DFT results

SnSi7 in P-43m, neutral Sn-on-Si antisite (next to 4 Si), 32-atom cell, Sn-rich
functional: MACE-MPA-0 (machine-learned potential)
formation energy: 0.4 eV

WBaO4(110) surface in I41/amd, 8.5 Å film
functional: PBE
IP: 6.6 eV

ScGaO3 in R-3
functional: RPBE
remark: doubtful: it includes the strain energy of another functional's geometry
ΔHf: -2.4 eV atom⁻¹

AlGaPSb(11-20) surface in P3m1, 4.1 Å film
functional: HSE06
calculated direct gap Eg,dir: 2.378 eV

NbScC2 in R-3m, under +1% of biaxial strain in the (0001) plane ({111} on the underlying cubic axes)
functional: PBE
DOS within ~0.4 eV of EF: 0.175 states/eV per atom

SnHfGe2O8 in Cmm2, neutral O vacancy (site 4 of 4), 24-atom cell, from the pure elements
functional: r2SCAN
formation energy: 4.6 eV

Ba2TiSnO6 in P4/mmm
functional: PBE
length of lattice vector a: 4.106 Å
c: 8.171 Å
ρ: 6.476 g/cm³
average distance from each atom to its closest neighbor: 2.185 Å
mean interatomic distance between titanium and its 6 nearest neighbouring atoms: 2.023 Å

NbLaBa2O6(010) surface in C2/m, 12.3 Å film
functional: PET-MAD-S 1.6+D3(BJ) (machine-learned potential)
surface energy γ: 1.3 J/m2

Ni2MnFe in P4/mmm, (110) surface, 3.7 Å film
functional: PBE
remark: doubtful
magnetic moment: 2.0 μB/atom

SrCaScRuO6 in R3
functional: SevenNet-l3i5 (machine-learned potential)
V/N: 13 Å3/atom

SnZn2GeO6 in R3
functional: LDA
direction-averaged optical dielectric constant: 4.516
n∞ (orientational average): 2.125

WMoTe3S, sheet
functional: rSCAN
remark: doubtful
DOS within ~0.4 eV of EF: 0.223 states/eV per atom

Cs2PtIBr3 in Amm2, S substituting for I, 1 in 4
functional: r2SCANh
remark: doubtful
calculated largest Eg near the Fermi energy: 1.440 eV

SnRbCsCl6 in F-43m
functional: PBE
direction-averaged optical dielectric constant: 2.905
n∞ (orientational average): 1.704
birefringence Δn (ne − no): 0.000

AgNaCl2 in P3m1, Zn dopant on an Ag site (site 2 of 3), 1 in 9
functional: LDA
remark: doubtful: the moment doesn't fit the electron count, so bands are partly filled on this k-mesh
net magnetic moment of the simulation cell (spin only): 0.778 Bohr magnetons
maximum site-projected spin moment: 0.330 Bohr magnetons

Zn3HgMg2S6 in P3m1
functional: PBEsol
length of lattice vector a: 3.907 Å
c: 19.34 Å

hcp Hf(0001) surface in P63/mmc, 22.7 Å film
functional: WC
workfunction: 4.4 eV
experimental value: Hf (P63/mmc): work function 3.53 eV (thermal work function, thermionic)

WSSe, isolated sheet
functional: HSE06
remark: doubtful
electron affinity: 3.1 eV

HfZrGe2O8 in I-4m2, Al substituting for Ge (site 1 of 2), 1 in 6
functional: PBE
remark: doubtful: it includes the strain energy of another functional's geometry
energy of substitution: -1.2 eV

FeSb2(010) surface in Pnnm, 12.9 Å film
functional: r2SCAN
remark: doubtful
workfunction: 4.8 eV

Mg2GeSiO6 in R3, neutral Ge-on-Mg antisite (site 1 of 2), 40-atom cell, from the pure elements
functional: MACE-MPA-0 (machine-learned potential)
formation energy: 5.2 eV

ZrHfO4(110) surface in I41/a, 5.3 Å film
functional: r2SCAN
remark: doubtful: it includes the strain energy of another functional's geometry
surface energy γ: 1.8 J/m2

epsilon-HfH2 in I4/mmm, neutral H vacancy, 48-atom cell
functional: r2SCAN
average outward relaxation of the first-neighbor shell around the defect: -0.034 Å
max. displacement of host atoms: 0.050 Å

HgPbTe2 in R3m
functional: PBE+D3(BJ)
remark: doubtful: the gap is so narrow that the bands may be inverted
hole effective mass (harmonic mean over directions): 0.326 m_e

B2 FeV(110) surface, 10.2 Å film
functional: PBE
remark: doubtful
DOS within ~0.2 eV of EF: 1.140 states/eV per atom
spin polarisation near the Fermi level: 25.83 %
maximum site-projected spin moment: 1.147 Bohr magnetons

NbSe2, neutral Nb vacancy in a sheet, under +2.4% of biaxial strain in its plane, 36-atom cell
functional: GFN1-xTB (tight binding)
DOS within ~0.4 eV of EF: 0.939 states/eV per atom

LaCe2O3 in P-3m1, neutral O vacancy (next to 6 Ce), 24-atom cell, from the pure elements
functional: r2SCAN+D3(BJ)-ATM
remark: doubtful: it includes the strain energy of another functional's geometry
formation energy: 7.3 eV

Pb6S5Se in P2/m, In dopant on a Pb site (site 1 of 4), 1 in 12
functional: r2SCAN
energy of substitution: 0.7 eV

HfS2, Cl substituting for S in a sheet, 1 in 24
functional: HSE06
remark: doubtful
electron affinity: 4.9 eV

MoWS4, neutral Mo antisite on the W site in a sheet, 36-atom cell
functional: PBE0
IP: 6.7 eV

Mo2S3Se in P21/m, isolated sheet, 1 layer
functional: optB88-vdW
calculated band gap: 1.6 eV
experimental value: Mo2S3Se (alloy, P63/mmc): optical gap 1.79 eV (1 layer, photoluminescence)

rock-salt AlAs in Fm-3m
functional: PBEsol
length of lattice vector a: 5.248 Å
ρ: 4.683 g/cm³
average distance from each atom to its closest neighbor: 2.624 Å
mean interatomic distance between aluminum and its 6 nearest neighbouring atoms: 2.624 Å
experimental value: AlAs (zincblende, F-43m): density 3.76 g/cm³ (calculated from lattice parameter)